Computed values

Crystal & Symmetry & Case & experiment & Functional & Remark & Result \\
\hline
LaMg$_2$As$_2$ & - & film, in (10-11) orientation,, film thickness ~10 Å, plane indexed on the ordered lattice, Sb replacing the outermost As atoms & - & vdW-DF & - & work function 4.33 eV \\
HgZn$_2$Co$_3$Zr$_3$ & Amm2, #38 & - & - & WC & doubtful: it includes the strain energy of another functional's geometry & energy of mixing from ZrCoZn and ZrCoHg in the P-62m structure -10.35 meV/atom \\
W$_2$MgO$_6$ & Pmn2$_1$, #31 & N atom occupying an O lattice site (site 1 of 4), site fraction 1/24 & - & HSE06 & - & substitution energy 2.23 eV \\
Pd$_3$V & - & film, in (111) orientation,, approximately 11 Å thick, with Zn on the outermost Pd sites & - & r2SCAN & - & density of states within about 0.2 eV of the Fermi level 0.724 states/eV per atom; spin polarisation near the Fermi level 38.47 %; largest spin moment on one atom 2.552 μB \\
Hf2ZnC & Cmcm & (001) surface, 4.5 Å film & - & r2SCAN & - & work function 3.47 eV \\
Al$_3$CoMn$_2$ & P4/mmm, #123 & neutral antisite Co on the Mn sublattice, 24-atom supercell & - & vdW-DF2 & - & density of states within about 0.4 eV of the Fermi level 0.626 states/eV per atom; spin polarisation near the Fermi level -34.35 %; net spin moment of the cell 16.11 μB; largest spin moment on one atom 2.303 μB \\
Sr2SnO4 & Pbam & neutral Sn vacancy, 28-atom cell & - & r2SCAN & doubtful & net spin moment of the cell 0.000 μB \\
Pt$_3$PdZr$_3$As$_4$ & Cm, #8 & - & - & PBEsol & - & volume 20.3 Å³/atom \\
ZrScCo4Al2 & P4/mmm & - & - & HSE06 & doubtful: the reference from which the result counts may be unsound & energy of mixing from ZrCo2Al and ScCo2Al in the Pm-3m structure -70.34 meV/atom \\
zinc-blende ZnS & F-43m, #216 & Si atom occupying a S lattice site, site fraction 1/16 & - & SCAN & - & net spin moment of the cell 2 μB; largest spin moment on one atom 0.365 μB \\
RuWTi$_2$ & P4/mmm, #123 & neutral W vacancy, 32-atom supercell & - & r²SCAN+D3(BJ) & - & density of states within about 0.4 eV of the Fermi level 0.853 states/eV per atom \\
FeRuMgP$_2$ & I-4m2, #119 & neutral Ru vacancy, 25-atom simulation cell, with respect to the elemental phases & - & LAK & doubtful: it includes the strain energy of another functional's geometry & formation energy 1.29 eV \\
La$_2$BaS$_4$ & Cmcm, #63 & neutral interstitial F, 28-atom simulation cell, with respect to the elemental phases & - & r²SCAN+D4 & - & formation energy -2.18 eV \\
MgZn2S2Se & Imm2 & - & - & PBEsol & - & electron effective mass 0.17 m_e \\
NdTeCl & P4/nmm, #129 & - & - & r2SCAN & - & volume 27.4 Å³/atom \\
SnCa$_2$GeSe$_4$ & P2/m, #10 & neutral Se vacancy (next to 3 Ca, 2 Ge and 1 Sn), 32-atom supercell & - & DD-RSH-CAM & - & calculated widest gap near the Fermi level 1.232 eV; calculated gap between filled and empty levels 1.232 eV \\
AlGa$_3$InP$_5$ & P1, #1 & neutral In vacancy, 40-atom supercell & - & HSE06 & - & calculated widest gap near the Fermi level 0.845 eV; calculated gap between filled and empty levels 0.000 eV \\
MoNb$_{11}$ & Cmmm, #65 & (010)-oriented surface, 13.8-Å-thick slab & - & PET-OMAD-S (machine-learned potential) & - & surface energy 2.14 J/m2 \\
Al$_3$Ti$_2$Hf$_2$ & Cmmm, #65 & neutral Hf vacancy, 28-atom simulation cell, with respect to the elemental phases & - & mBEEF & doubtful: it includes the strain energy of another functional's geometry & formation energy 3.86 eV \\
CdBiSb & P1 & neutral Cd vacancy (site 2 of 2), 36-atom cell & - & r²SCAN-L & - & density of states within about 0.4 eV of the Fermi level 0.378 states/eV per atom \\
La$_3$CaSe$_4$ & Cmmm, #65 & S atom occupying a Se lattice site (next to 2 Ca and 4 La), site fraction 1/16 & - & r²SCAN+D3(BJ) & doubtful: it includes the strain energy of another functional's geometry & substitution energy -0.40 eV \\
Ba$_8$Sb$_4$OH$_2$ & I4/mmm, #139 & - & a = 5.153, c = 37.917 Å (X-ray diffraction) & r2SCAN & - & lattice constant a 5.214 Å; lattice constant c 37.99 Å \\
PtCoW$_2$ & I4/mmm, #139 & (100)-oriented surface, 3.8-Å-thick slab & - & BLYP & - & work function 4.32 eV \\
Au$_3$Ni$_4$ & I4/mmm, #139 & (100)-oriented surface, 4.1-Å-thick slab & - & vdW-DF2 & - & work function 4.51 eV \\
Pt$_4$RhTa$_5$ & P4/mmm, #123 & - & - & BLYP & - & density of states within about 0.2 eV of the Fermi level 0.659 states/eV per atom \\
Y8ZnAs3Te4 & R-3m & Si substituting for As, 1 in 6 & - & BEEF-vdW & - & density of states within about 0.4 eV of the Fermi level 0.458 states/eV per atom \\
Ni$_3$Pt$_3$Co & - & film, in (010) orientation,, film thickness ~7 Å, plane indexed on the ordered lattice, Au replacing the outermost Pt atoms & - & r2SCAN & - & magnetic moment 0.77 μB/atom \\
scheelite-type ScVO4 & I41/a & Zn substituting for V, 1 in 4 & - & r²SCAN+rVV10 & - & substitution energy 9.34 eV \\
ordered Sn$_{0.4}$Ge$_{0.3}$Si$_{0.3}$ & Cm, #8 & Pb atom occupying a Ge lattice site (site 1 of 3), site fraction 1/9 & - & r2SCAN & doubtful: it includes the strain energy of another functional's geometry & substitution energy 0.20 eV \\
Pt6Ga8Si & R-3 & neutral Ga vacancy (11-fold site), 30-atom cell, from the pure elements & - & r2SCAN & - & formation energy 0.86 eV \\
Ni$_5$PtCo & R3m, #160 & (11-20)-oriented surface, 5.1-Å-thick slab & - & PET-OMat-S (machine-learned potential) & - & surface energy 2.25 J/m2 \\
CaCoS2 & Pmmn & - & - & r2SCAN & - & lattice constant a 3.866 Å; lattice constant b 4.296 Å; lattice constant c 8.651 Å; density 3.771 g/cm³; mean distance to the nearest neighbour 2.378 Å; mean distance from Co to its 5 nearest neighbours 2.221 Å \\